Mn₂SSe in No. 187, P = 20 GPa; DFT-PBEsol; net magnetization: 0.00 μ_B/atom
WMnSrBaO₆ in No. 216; DFT-r2SCAN; net magnetization: 0.50 μ_B/atom
PZT 50/50 (Pb₂ZrTiO₆) in No. 123, P = 12 GPa; DFT-HSE06; calculated VBM–CBM gap: 2.79 eV
HgCdAsCl in No. 160, P = 1 GPa; PET-MAD-S 1.6 (machine-learned potential); V/N: 28.9 Å3/atom
SnCdS₂ in No. 160; PBE+D3(BJ); calculated VBM–CBM gap: 0.58 eV
Pt₂Ge in No. 194; DFT-PBE; V/N: 16.0 Å3/atom
Al₅Cu₄Ag₃ in No. 35; DFT-PBEsol; volumetric mass density: 6.645 g cm⁻³; average nearest-neighbor distance: 2.524 Å; lattice parameter a: 4.817 Å; unit-cell edge length b: 8.390 Å; lattice parameter c: 8.813 Å; avg. 1NN shell distance (Ag site): 2.658 Å
TaTiSi₄ in No. 22, P = 12 GPa; DFT-PBE; first-shell Ti bond distance (max.): 3.162 Å; volumetric strain: -6.301 %
Rb₃CsH₄ in No. 221, uniaxial strain ε = +1.5% along [110]; DFT-PBEsol; V/N: 27.7 Å3/atom
CSi₇ in No. 215; optB88-vdW; formation enthalpy: 0.17 eV atom⁻¹
Mo₅W₃ in No. 35, uniaxial strain ε = +1.2% along [100]; PET-OMat-S (machine-learned potential); V/N: 16.0 Å3/atom
WPF in No. 187; PBE+D3(BJ); V/N: 14.7 Å3/atom
MgCu₃PdV₃ in No. 99, in the unit cell of V₃PdCu₃Zn; DFT (LDA); D(E) averaged from about 0.2 eV below to about 0.2 eV above E_F: 0.568 states/eV per atom
TiFe₂BaO₆ in No. 146; DFT-PBEsol; largest local magnetic moment (spin contribution): 3.621 μB
Cu3Au-type Cu₃Pt; PET-MAD-S 1.6 (machine-learned potential); V/N: 12.5 Å3/atom
SnSiO₄ in No. 65, P = 2 GPa; rigid-ion Morse (force field); softest optical mode frequency at q = 0 (negative if unstable): -209.0 cm⁻¹
NbP in I41md; DFT-PBEsol; softest optical mode frequency at q = 0 (negative if unstable): 186.0 cm⁻¹
SnSSe in P3m1, on the lattice of GeSSe; PET-MAD-S 1.6+D3(BJ) (machine-learned potential); polycrystalline shear modulus in the Voigt-Reuss-Hill approximation: 29.79 GPa; isotropic Young's modulus in the Voigt–Reuss–Hill (VRH) scheme: 78.77 GPa; second-order elastic constant C11: 180.5 GPa; second-order elastic constant C12: 69.63 GPa; second-order elastic constant C13: 34.63 GPa; second-order elastic constant C33: 85.25 GPa
zincblende indium nitride; PET-OMat-S+D3(BJ) (machine-learned potential); V/N: 15.8 Å3/atom; vs measured: InN (P63mc): volume 15.39 Å³/atom (diffraction)
Cr₂IrBa₃O₉ in No. 194; DFT-r2SCAN; calculated gap between occupied and unoccupied bands at the sampled k-points (may overestimate the band gap, reported as 0 below 0.1 eV): 0.56 eV
AuAlAsI in R3m, +1.6% biaxial strain in the (0001) plane, other dimensions held; DFT-PBE; strain energy per atom: 4.350 meV atom⁻¹; avg. in-plane stress (+ = tension): 1.490 GPa
V₂CdB₂O₇ in No. 167; PBE+U; net magnetization: 0.00 μ_B/atom
Nb2O5 in Pmmn, +1.5% biaxial strain in the (010) plane; HSE06@PBE; calculated minimum direct band gap: 5.033 eV; vs measured: unstrained Nb2O5 (orthorhombic, Pbam): band gap 3.5 eV
Ge₂SbAsTe₅ in No. 156, uniaxial strain ε = -1.6% along [11̄00]; rev-vdW-DF2; V/N: 28.6 Å3/atom
Cu₃PrC₂ in No. 191; DFT (LDA) (remark: doubtful); D(E) averaged from about 0.2 eV below to about 0.2 eV above E_F: 1.749 states/eV per atom
ZnCdSe₂ in No. 160, +4.5% (0001) biaxial strain; SevenNet-l3i5 (machine-learned potential) (remark: without LO-TO splitting); highest Γ-point phonon frequency: 193 cm⁻¹
LaBiGa2O6 in R3; SevenNet-0+D3(BJ) (machine-learned potential); V/N: 12.0 Å3/atom
AlCuBe₄ in No. 216, -4.5% (110) biaxial strain; DFT-PBE; volumetric mass density: 3.915 g cm⁻³; average nearest-neighbor distance: 2.198 Å; shortest center-to-vertex distance in the Cu coordination polyhedron: 2.415 Å; first-shell Cu bond distance (max.): 2.655 Å; (110) out-of-plane strain: 2.058 %
tetragonal double perovskite WCdSr₂O₆ in No. 87; DFT (LDA); V/N: 13.2 Å3/atom
In₂TeSe in No. 187, +4.5% (0001) biaxial strain; r²SCAN+D3(BJ); (0001) out-of-plane strain: -3.419 %
MoWSe₄ in No. 164; GFN1-xTB (tight binding); calculated VBM–CBM gap: 0.97 eV; vs measured: Mo0.5W0.5Se2 (monolayer, P63/mmc): optical gap 1.65 eV (monolayer, 12 K, photoluminescence)
aluminum arsenide (AlAs); GFN1-xTB (tight binding); polycrystalline shear modulus in the Voigt-Reuss-Hill approximation: 27.47 GPa; isotropic Young's modulus in the Voigt–Reuss–Hill (VRH) scheme: 72.42 GPa; total energy per atom referenced to the wurtzite (B4) structure: -0.05 meV atom⁻¹; Poisson's ratio (Voigt–Reuss–Hill average): 0.318; calculated Vickers hardness (empirical relation): 4.148 GPa; polycrystalline longitudinal elastic wave velocity v_l: 5.141 km s⁻¹; vs measured: shear modulus 44 GPa, Young's modulus 116 GPa, Poisson's ratio 0.27, microindentation hardness 5 GPa (sphalerite, 50 g load), longitudinal speed of sound 5.7 km/s (approximate, derived from GaAs/AlAs superlattice line frequencies with elastic model, along growth axis, Raman folded acoustic phonons)